First-principles data

Q: What does HISS give for intermetallic Sc2RuIr (space group Cmmm)?
A: The average DOS within approximately ±0.4 eV of the Fermi level is 0.361 states/eV per atom.

Experimentally, unstrained C (diamond, Fd-3m) has a band gap of 5.4 eV (298 K).
Task: estimate the HSE12s result for cubic diamond (carbon) (uniaxial [111] strain of +1.2%).
Answer: computed E_gap 5.3 eV

Experiment gives unstrained Mg (P63/mmc) a volume of 23.79 Å³/atom (diffraction).
Q: What does CHGNet 0.3.0 (machine-learned potential) give for hcp Mg (space group P63/mmc) (-2.4% uniaxial strain along [11-20])?
A: The volume per atom is 23 Å³ per atom.

Q: What does r2SCAN give for intermetallic Cd2PtAg (space group Pmmm) (remark: without LO-TO splitting)?
A: The ω_max(Γ) is 154 cm⁻¹.

Experiment gives unstrained CuAlTe2 (I-42d) a band gap of 2.06 eV.
Q: What does r2SCAN0 give for CuAlTe2 (space group I-42d) (+3% biaxial strain in the (100) plane, other dimensions held)?
A: The computed min. direct gap is 2.899 eV, the energy relative to the unstrained structure is 17.14 meV atom⁻¹ and the mean in-plane stress σ_∥ (positive = tensile) is 3.256 GPa.

Task: estimate the r2SCAN result for Ta4Mo (space group R-3m).
Answer: average DOS within approximately ±0.2 eV of the Fermi level 1.020 states/eV per atom, directionally averaged bare plasma frequency 6.287 eV, intraband plasma energy for polarisation parallel to the basal plane 6.354 eV, free-carrier plasma energy in the c direction 6.152 eV, (ρλ)_avg over directions 6.551 10⁻¹⁶ Ω m² and in-plane ρλ product 6.302 10⁻¹⁶ Ω m²

Q: What does LDA give for Nb2Os3Sn2 (space group R3m)?
A: The heat of formation is -0.1 eV/atom.

Task: estimate the r2SCAN+SOC result for Zn3Cd2In2S8 (zinc cadmium indium sulfide) (space group F222) (biaxial ε_∥ = -2.4%, (001) plane).
Answer: energy relative to the unstrained structure 6.049 meV atom⁻¹ and mean in-plane stress σ_∥ (positive = tensile) -1.796 GPa

Q: What does TM give for TiSTe (space group P-3m1) (-4.5% biaxial strain in the (0001) plane)?
A: The average DOS within approximately ±0.2 eV of the Fermi level is 0.502 states/eV per atom.

Q: What does HSE06 give for intermetallic TiNbVW (space group F-43m) (biaxial ε_∥ = +1.5%, (001) plane)?
A: The volume per atom is 16 Å³ per atom.

Q: What does WC give for MgGa2SnN4 (magnesium gallium tin nitride) (space group I-42m)?
A: The average electron effective mass is 0.13 mₑ.

Task: estimate the PBEsol result for Ca2PtH4 (calcium platinum hydride) (space group I4/mmm) (remark: doubtful: the gap is so narrow that the bands may be inverted).
Answer: hole effective mass (harmonic mean over directions) 0.355 mₑ

Task: estimate the HSE06 result for P4SeTe5 (space group C2/m).
Answer: heat of formation 0.2 eV/atom

Q: What does DD-PBE0 give for AlNbO4 (space group Cmmm) (+3% uniaxial strain along [100], other dimensions held)?
A: The computed min. direct gap is 3.179 eV.

Task: estimate the PBEsol result for ScAuSe2 (scandium gold selenide) (space group P-3m1).
Answer: heat of formation -0.9 eV/atom

Q: What does PBEsol give for RhIn2 (space group P4/mmm)?
A: The mean carrier speed at the Fermi energy is 7.233 10⁵ m/s, the G_Hill is 48.12 GPa, the isotropic Young's modulus in the Voigt–Reuss–Hill (VRH) scheme is 126.1 GPa, the directionally averaged bare plasma frequency is 6.083 eV, the intraband plasma energy for polarisation parallel to the basal plane is 6.665 eV and the free-carrier plasma energy in the c direction is 4.708 eV.